Computed values

Formula	Symmetry	Case	expt.	Theory	Mean atomic volume [Å^3/atom]
K2YBiSeS3	Pm	-	-	DFT (PBEsol)	26.6
α-MoO3	Pnma	-	volume = 12.69 Å³/atom (diffraction)	rVV10	12.9
PtPdCuSn	I-4m2	-	-	HSEsol	15.0
ZrNiCuSi2	I-4m2	-	-	HSE06 hybrid DFT	13.9
Nb3ReS8	R3m	-	-	r²SCAN+D3(BJ)	18.7
In5NP3As	Imm2	-2% [100] uniaxial strain	-	r2SCAN meta-GGA	23.7
Y2ZrTaAs2	Immm	-	-	HSE12	21.2
AlInSe2	P4/mmm	-	-	r²SCAN+SOC	22.9
Mg3Cd3Se2Te4	P3m1	(0001) plane strained biaxially by +1%	-	r2SCAN meta-GGA	32.4
WMo3Se8	P-6m2	-	-	HSE06+D3(BJ)	18.9
YMn2Ga2C	P4/mmm	-	-	HSE06 hybrid DFT	15.4
Hf3ZrSi2	Fmm2	-	-	PET-MAD-S 1.6 (machine-learned potential)	18.8
KH2SI	Pmma	-	-	r2SCAN meta-GGA	30.6
Mn2N	P6_3/mmc	pressurized to 6 GPa	-	TM	8.5
YWN3	Ama2	-	-	r2SCAN meta-GGA	14.8
Sc2CCl2	R-3m	-	-	optB88-vdW	17.9